CsNbB$_{2}$O$_{6}$ (space group #31); optB86b-vdW; volume 14.7 Å³ per atom; vs measured: volume 14.58 Å³/atom (diffraction)
C (space group #227), r2SCAN-optimized structure; HSE06 hybrid DFT (remark: on the structure from r²SCAN, of the electrons alone, at long wavelengths); refractive index 2.37; birefringence 0.000; vs measured: refractive index 2.417 (diamond, average index); C (graphite, P63/mmc): size of the birefringence 0.5 (single crystal)
Sr(N3)2 (space group Fddd); DFT (PBEsol); lattice constant a 6.092 Å; lattice constant b 11.491 Å; lattice constant c 11.724 Å; vs measured: a = 6.12, b = 11.546, c = 11.826 Å (single crystal, single-crystal X-ray diffraction, on the paper's own axes)
Cr$_{5}$Si$_{3}$ (space group #140); revPBE+D3; lattice constant a 8.935 Å; lattice constant c 4.499 Å; vs measured: a = 9.17, c = 4.636 Å (tetragonal, X-ray diffraction)
Ba$_{2}$YInTe$_{5}$ (space group #36); PBE0; lattice constant a 4.550 Å; lattice constant b 20.423 Å; lattice constant c 14.296 Å; vs measured: a = 4.514, b = 20.087, c = 14.093 Å (153 K, X-ray diffraction, on the paper's own axes)
GdB$_{6}$ (space group #221); revPBE; isotropic shear modulus 93.7 GPa; isotropic Young's modulus 236 GPa; isotropic Poisson's ratio 0.258; elastic constant C11 448 GPa; elastic constant C12 19.8 GPa; elastic constant C13 19.8 GPa; vs measured: Young's modulus 209 GPa (polycrystal, 96.7% dense), C11 467 GPa (single crystal, 200 K, ultrasonic), C12 51 GPa (single crystal, 200 K, ultrasonic)
KBaB5O9 (space group P21/c); DFT (PBE); formation energy -2.55 eV per atom
orthorhombic Ba2SiO4 (space group Pnma); LAK; volume 16.4 Å³ per atom; vs measured: volume 15.84 Å³/atom (diffraction)
cubic Laves phase LuAl$_{2}$; r2SCAN+D3; lattice constant a 7.662 Å; vs measured: a = 7.742 Å (powder XRD)
pyrite-type MnSe2 (space group Pa-3); PBE+D3 (remark: D3 may have made this false); spin moment of Mn 2.77 μB; vs measured: ordered moment 5 μB (cubic, for Mn, 4.2 K)
Rb$_{2}$Zn$_{3}$(SeO$_{3}$)$_{4}$ (space group #14); optB88-vdW; lattice constant a 14.317 Å; lattice constant b 6.960 Å; lattice constant c 14.647 Å; cell angle β 93.69 degrees
Ni (space group Fm-3m); BLYP; lattice constant a 3.577 Å; vs measured: a = 3.522 Å (fcc, alpha phase at the transition to beta-NiH)
Ba$_{2}$B$_{10}$O$_{17}$ (space group #2); PBE0 (remark: it relaxed far from the starting structure); lattice constant a 6.744 Å; lattice constant b 10.042 Å; lattice constant c 10.186 Å; cell angle α 75.33 degrees; cell angle β 82.53 degrees; cell angle γ 72.33 degrees
Ti$_{2}$GeC MAX phase; revTPSS; lattice constant a 3.065 Å; lattice constant c 12.892 Å; vs measured: a = 3.078, c = 12.934 Å (298 K)
GdSi (space group #62); r2SCAN0; volume 22.3 Å³ per atom; vs measured: volume 22.12 Å³/atom (diffraction)
PrAlO3 (space group R-3c); r2SCAN+D4; volume 10.7 Å³ per atom; vs measured: volume 10.78 Å³/atom (diffraction)
calciotantite (CaTa$_{4}$O$_{11}$), using r2SCAN+D4 cell and atomic positions; r2SCAN meta-GGA; electronic permittivity 4.73
orthorhombic CrB; DFT (PBEsol); magnetic moment 0.00 μB per atom
AlB2-type MgB2 (space group P6/mmm); r2SCAN0 (remark: without LO-TO splitting); highest zone-center phonon 757 cm⁻¹
matlockite-type BiOCl; r2SCAN+D3; lattice constant a 3.886 Å; lattice constant c 7.393 Å; vs measured: a = 3.887, c = 7.354 Å (single crystal, single-crystal X-ray diffraction)
Au2HfAl (space group Fm-3m); PBE0; volume 17.8 Å³ per atom
ferroselite (FeSe$_{2}$); LAK, Reuss's bound, as under hydrostatic pressure; bulk modulus 56 GPa; vs measured: bulk modulus 121.6 GPa (marcasite type (ferroselite), single crystal, 298 K, second-order Birch-Murnaghan fit to 46 GPa, X-ray diffraction under pressure)
CeSi (space group #62); HSE06+D3; magnetic moment 0.73 μB per atom; vs measured: saturation moment per atom 0.875 μB (orthorhombic FeB-type, single crystal)
antifluorite Na$_{2}$Se; optB88-vdW; volume 26.2 Å³ per atom; vs measured: volume 26.31 Å³/atom (diffraction)